DFT results

tetragonal Gd₂RuO₅ (P4₂/m, tetragonal) | DFT (r2SCAN) | volume: 13.8 Å³ per atom
sillimanite (Al₂SiO₅) (Pnma, orthorhombic) | SCAN | volume: 10.3 Å³ per atom; vs experiment: volume = 10.37 Å³/atom (diffraction)
monoclinic Se₂S (C2, monoclinic) | r²SCAN+rVV10 | volume: 26.1 Å³ per atom
trigonal Nb₄V₃Mn₁₁ (P3̄m1, trigonal) | DFT (r2SCAN) | volume: 14.0 Å³ per atom
tetragonal MnAuF₃ (I4/mmm, tetragonal) | r²SCAN+U | volume: 16.6 Å³ per atom
rhombohedral Hf₂PNSe (R3̄m, rhombohedral) | r²SCAN+rVV10 | volume: 18.1 Å³ per atom
ScC3Bi4 (P3m1) | r²SCAN+rVV10 | volume: 23.4 Å³ per atom
LaRhB (Pmma) | DFT (r2SCAN) | volume: 18.2 Å³ per atom
tetragonal ZrFeAl₄ (P4/mmm, tetragonal), NSP calculation | DFT (r2SCAN) | volume: 15.2 Å³ per atom
monoclinic Cu₃WO₅ (Cm, monoclinic) | r²SCAN+U | volume: 12.8 Å³ per atom
hexagonal YNiZn₄ (P6̄m2, hexagonal) | DFT (r2SCAN) | volume: 16.0 Å³ per atom
Mg3Mn2N4 (C2/m) | DFT (r2SCAN) | volume: 10.6 Å³ per atom
triclinic Fe₉Ti₃O₁₆ (P1, triclinic) | r²SCAN+U | volume: 11.0 Å³ per atom
trigonal In₂S₃ (P3m1, trigonal), NSP calculation | r²SCAN+rVV10 | volume: 24.0 Å³ per atom; vs experiment: In2S3 (R-3c): volume = 21.83 Å³/atom (diffraction)
cubic NaCuTe (F4̄3m, cubic) | r²SCAN+rVV10 | volume: 21.2 Å³ per atom; vs experiment: NaCuTe (P4/nmm): volume = 22.73 Å³/atom (diffraction)
Zn₂SiO₄-III | hybrid DFT (HSE06) | volume: 12.6 Å³ per atom; vs experiment: Zn2SiO4 (R-3): volume = 12.46 Å³/atom (diffraction)
wurtzite-stannite Cu₂MgSnS₄ | r²SCAN+rVV10 | volume: 20.4 Å³ per atom
monoclinic Mn₂CrS₃ (C2/c, monoclinic) | hybrid DFT (HSE06) | volume: 17.4 Å³ per atom
monoclinic CdZnSn₂Sb₄ (Pc, monoclinic) | r²SCAN+rVV10 | volume: 32.7 Å³ per atom
monoclinic AlPO₄ (P2₁, monoclinic) | DFT (r2SCAN) | volume: 15.3 Å³ per atom; vs experiment: AlPO4 (P3121): volume = 12.86 Å³/atom (diffraction)
orthorhombic ScF₃ (Pnma, orthorhombic) | DFT (r2SCAN) | volume: 10.6 Å³ per atom; vs experiment: ScF3 (Pm-3m): volume = 16.15 Å³/atom (300 K, diffraction)
monoclinic Ga₂O₃ (Cc, monoclinic) | DFT (r2SCAN) | volume: 14.0 Å³ per atom; vs experiment: Ga2O3 (C2/m): volume = 10.44 Å³/atom (273 K, diffraction)
Sr3Lu2Fe2Nb2As2N6S (I4mm) | DFT (r2SCAN) | volume: 16.5 Å³ per atom
triclinic BaV₂O₂F₈ (P1̄, triclinic) | hybrid DFT (HSE06) | volume: 17.1 Å³ per atom